Experimentally, unstrained WSi2 (I4/mmm) has a volume of 13.48 Å³/atom (diffraction). hexagonal WSi2 (P6222) (+2.25% biaxial strain in the (10-10) plane) was studied in PET-OMAD-S (machine-learned potential), where its mean atomic volume equals 14 Å³ per atom.
When ZrSi (Cmcm) is measured, the volume is 17.49 Å³/atom (diffraction). ZrSi (Fm-3m) was studied in rVV10, where its mean atomic volume equals 20 Å³ per atom.
Experimentally, CsCdBr3 (P63mc) has a volume of 34.87 Å³/atom (293 K, diffraction). Within PBE+D3, CsCdBr3 (P6_3/mmc) is found to have a mean atomic volume of 36 Å³ per atom.
BiSn (Fm-3m) was studied in PET-OMAD-S (machine-learned potential), where its mean atomic volume equals 31 Å³ per atom.
IrPt2NiSi4 (Pm) (under biaxial strain of +0.75% in the (100) plane) was studied in MACE-MPA-0 (machine-learned potential), where its mean atomic volume equals 14 Å³ per atom.
Measurements on SiS2 (I-42d) find a volume of 21.34 Å³/atom (diffraction). SiS2 (P6_3/mmc) was studied in PET-MAD-S 1.6 (machine-learned potential), where its mean atomic volume equals 38 Å³ per atom.
Within AM05, Ge2HfZrO6 (R3m) is found to have a mean atomic volume of 14 Å³ per atom.
When BN (F-43m) is measured, the volume is 5.91 Å³/atom (diffraction). Within GFN1-xTB (tight binding), BN (Fmm2) is found to have a mean atomic volume of 9 Å³ per atom.
Within DFT-LDA, 1T-HfSe2 (P-3m1) is found to have a mean atomic volume of 23 Å³ per atom.
Ta2Nb3N5 (C2/m) was studied in r2SCAN meta-GGA, where its mean atomic volume equals 11 Å³ per atom.
Within rVV10, Sn2C3 (R3m) is found to have a mean atomic volume of 15 Å³ per atom.
KAlZr2O6 (Amm2) was studied in DFT-LDA, where its mean atomic volume equals 17 Å³ per atom.
Within PET-OMAD-S (machine-learned potential), Pb2ScTaS6 (Pmma) is found to have a mean atomic volume of 22 Å³ per atom.
In experiments on SrTiO3 (I4/mcm), the volume is 11.84 Å³/atom (diffraction). tetragonal SrTiO3 (I4/mcm) was studied in DFT (PBEsol), where its mean atomic volume equals 12 Å³ per atom.
Experimentally, unstrained InSb (F-43m) has a volume of 33.98 Å³/atom (diffraction). Within DFT (PBEsol), rock-salt InSb (Fm-3m) (+1% biaxial strain in the (001) plane) is found to have a mean atomic volume of 28 Å³ per atom.
Mn3Ni3SbP2 (P-6) (under biaxial strain of +2.4% in the (0001) plane) was studied in DFT (PBE), where its mean atomic volume equals 13 Å³ per atom.